DFT results

optB86b-vdW gives orthorhombic SiS2 an E_f of -0.66 eV atom⁻¹. Measurements on SiS2 (Ibam) find a formation enthalpy of -250.6 kJ/mol (298 K).
G0W0@PBE predicts that δ-CsPbI3 (lattice parameters and atomic positions from r2SCAN+rVV10) has a calculated bandgap energy of 3.75 eV.
B3LYP gives Ti2AlC MAX phase an atomic volume of 14.0 Å³ per atom.
AM05 predicts that zinc-blende AlAs in F-43m has an atomic volume of 22.9 Å³ per atom. In the lab, it shows a volume of 22.67 Å³/atom (diffraction).
r2SCAN+D4 predicts that LaB4 in #127 has an E_f of -0.64 eV atom⁻¹.
revPBE gives Ce6Si4S17 in P-1 an atomic volume of 24.8 Å³ per atom. Experiment gives it a volume of 23.41 Å³/atom (diffraction).
vdW-DF2 gives MgAl2O4 spinel in Fd-3m an atomic volume of 10.0 Å³ per atom. As measured, it has a volume of 9.87 Å³/atom (diffraction).
r2SCANh gives tellurobismuthite (Bi2Te3) (remark: without LO-TO splitting) a highest optical phonon frequency at Γ of 148 cm⁻¹. In the lab, Bi2Te3 (R-3m) shows a highest zone-centre phonon of 134 cm⁻¹ (tetradymite, Raman spectroscopy).
r2SCAN+D3 gives lacunar spinel GaV4S8 in #216 an isotropic shear modulus of 53.6 GPa, an isotropic modulus of elasticity E of 133 GPa, a Poisson coefficient ν in the isotropic approximation of 0.244, an elastic stiffness constant C11 of 146 GPa, an elastic stiffness constant C12 of 57.4 GPa and an elastic stiffness constant C13 of 57.4 GPa.
revTPSS gives CrB-type PrNi an E_f of -0.20 eV atom⁻¹. Measurements on it find a formation enthalpy of -56.2 kJ/mol (CrB type).
RPBE predicts that zinc-blende CdSe has an E_f of -0.63 eV atom⁻¹. When CdSe (P63mc) is measured, the formation enthalpy is -136.4 kJ/mol, or -0.7068 eV/atom.
HSE06 predicts that red bronze KMo3O9 in C2/m has a magnetization M of 0.00 Bohr magnetons per atom.